Computed values

r²SCAN gives the (11-20) surface of HgZn2S2Se (P3m1) (9.9 Å film) an electron affinity (EA) of 4.28 eV.

PET-OMat-S (machine-learned potential) gives BaSrNi2Pb6 (Amm2) a polycrystalline shear modulus in the Voigt-Reuss-Hill approximation of 15.31 GPa, an E_VRH of 41.24 GPa, a highest Gamma-point phonon wavenumber of the calculated cell of 175.4 cm⁻¹, a Poisson's ratio νH in the Hill approximation of 0.347, a longitudinal acoustic velocity (polycrystalline average) of 2.659 km s⁻¹ and an aggregate shear-wave velocity VS of 1.288 km s⁻¹.

MS0 gives a Na substitutional on Li in rhombohedral lithium iridium fluoride (LiIrF6) (R-3, #148) (1 out of 4) (remark: doubtful: the cells may differ in a second way, such as a distortion that only some of them made, so their differences needn't come from the stated change) a near-Fermi-level density of states (DOS, window half-width ≈ 0.4 eV) of 0.380 states/eV per atom.

MACE-MPA-0 (machine-learned potential) predicts that a (001)-oriented surface of monoclinic barium magnesium oxide (Ba2MgO3) (C2/c, #15) (thickness t = 6.2 Å) has an E_surf of 0.66 J/m^2.

r²SCAN predicts that the (100) surface of RhPdAs (P4/nmm) (7.7 Å film) has a calculated band-gap energy of 0.00 eV.

r²SCAN gives monoclinic MgSc3Ru2Ir2Zn4 (Cm, #8) a theoretical density of 8.951 g cm⁻³, an average nearest-neighbour interatomic distance of 2.666 Å, a cell length a of 6.544 Å, a lattice parameter b of 8.679 Å, a unit cell dimension c of 6.782 Å and an interaxial angle β in the conventional cell of 104.0 degrees.

HSE gives a (010)-oriented orthorhombic thallium trifluoride surface (Pnma, #62) (thickness t = 10.6 Å) an electron affinity (EA) of 7.59 eV.

HSE06+D3(BJ) predicts that the neutral Ta self-interstitial in trigonal TaMoSSe3 (P3m1, #156) (48 atoms/cell) has a near-Fermi-level density of states (DOS, window half-width ≈ 0.4 eV) of 0.256 states/eV per atom.

r²SCAN predicts that a (010)-oriented monoclinic intermetallic Pt2AuZn6 surface (C2/m, #12) (thickness t = 7.6 Å) has an E_surf of 1.34 J/m^2.

HSE predicts that a (11-20)-oriented rhombohedral Al2B3P4As surface (R3m, #160) (thickness t = 5.2 Å) (remark: doubtful: the cells may differ in a second way, such as a distortion that only some of them made, so their differences needn't come from the stated change) has an ionisation energy of 5.37 eV.

As measured, Ni0.5Pt0.5 (alloy, Fm-3m) has an ordered moment of 0.28 μB (for Ni, magnetic diffuse neutron scattering). HISS gives monoclinic intermetallic NiPt (C2/m, #12) a near-Fermi-level density of states (DOS, window half-width ≈ 0.4 eV) of 0.324 states/eV per atom, a spin polarisation near the Fermi level of -27.41 % and a maximum local spin moment of 1.317 Bohr magnetons.

r²SCAN gives a (0001)-oriented hexagonal intermetallic V3Zn3Al surface (P6_3/m, #176) (thickness t = 6.5 Å) an average nearest-neighbour interatomic distance of 2.603 Å, a film thickness measured between the outermost atomic centers of 4.634 Å and a shortest interatomic distance d_min of 2.473 Å.

HSE predicts that a (11-20)-oriented trigonal CaTlSbCl6 surface (P312, #149) (thickness t = 10.5 Å) has a calculated min. direct gap of 4.009 eV.

r²SCAN predicts that an In substitutional on Ti in orthorhombic perovskite barium titanium oxide (1 out of 8) (remark: doubtful: the moment doesn't fit the electron count, so bands are partly filled on this k-mesh) has a net μ_spin per cell of 0.555 Bohr magnetons and a maximum local spin moment of 0.036 Bohr magnetons.

GGA-PBEsol predicts that a Pb substitutional on Al in trigonal aluminum carbide (Al2C) (P-3m1, #164) (1 out of 18) has a ΔE_sub of 2.76 eV.

MACE-MPA-0 (machine-learned potential) gives a (110)-oriented tetragonal intermetallic RhCoNiAl3 surface (P4mm, #99) (thickness t = 8.2 Å) an E_surf of 1.77 J/m^2.